Calculated properties

BaCaLaRuO6 in P21, no. 4 | DFT (r2SCAN) | volume 15 Å³ per atom
EuTa2Os4Si2 in I4/mmm, no. 139 | DFT (r2SCAN) | volume 17 Å³ per atom
EuCuScTe3 in Cmcm, no. 63 | r2SCAN+rVV10 | volume 27 Å³ per atom
Ta2CH2 in P-3m1, no. 164 | DFT (r2SCAN) | volume 9 Å³ per atom
YOI in P4/nmm | HSE06+D3 | volume 22 Å³ per atom
Eu2TeCl2 in P-3m1 | r2SCAN+rVV10 | volume 30 Å³ per atom
BaPt in P63/mmc, no. 194 | r2SCAN+rVV10 | volume 30 Å³ per atom; vs observed: volume = 30.01 Å³/atom (293 K, diffraction)
RbK5O3 in P3m1, no. 156 | DFT (r2SCAN) | volume 22 Å³ per atom
Hf3Co4NiB2 in P4/mbm, no. 127 | DFT (r2SCAN) | volume 12 Å³ per atom
TmScPt4Sn2 in P4/mmm | DFT-PBE | volume 19 Å³ per atom
BaCu2ThTe4 in C2/m, no. 12 | DFT-PBEsol | volume 30 Å³ per atom
Fe3Ni4As4 in P-43m, no. 215 | DFT (r2SCAN) | volume 15 Å³ per atom
CsAgF3 in I4/mcm, no. 140 | DFT (r2SCAN) | volume 18 Å³ per atom; vs observed: volume = 17.94 Å³/atom (diffraction)
Cs2S2 in Pa-3 | r2SCAN+rVV10 | volume 43 Å³ per atom; vs observed: Cs2S2 (Immm): volume = 43.97 Å³/atom (diffraction)
K2NiI6 in P4/mnc, no. 128 | r2SCAN+rVV10 | volume 36 Å³ per atom
Th3Re5Si5 in Amm2 | DFT (r2SCAN) | volume 19 Å³ per atom
NiSnSbAs in P-1, no. 2 | DFT (r2SCAN) | volume 22 Å³ per atom
CsSn in I41/a, no. 88 | DFT (r2SCAN) | volume 55 Å³ per atom; vs observed: CsSn (I41/acd): volume = 45.51 Å³/atom (295 K, diffraction)
LiAuSe in Cmcm, no. 63 | r2SCAN+rVV10 | volume 22 Å³ per atom
BaXeF8 in P1, no. 1 | DFT (r2SCAN) | volume 15 Å³ per atom
beta-divanadium pentoxide | r2SCAN+rVV10 | volume 11 Å³ per atom; vs observed: V2O5 (Pmmn): volume = 12.65 Å³/atom (diffraction)
Cs2PdBr5 in I4mm | HSEsol | volume 37 Å³ per atom
Tc3S2Br5 in R3, no. 146 | r2SCAN+rVV10 | volume 29 Å³ per atom
CaThF6 in Pmma, no. 51 | DFT-PBEsol | volume 12 Å³ per atom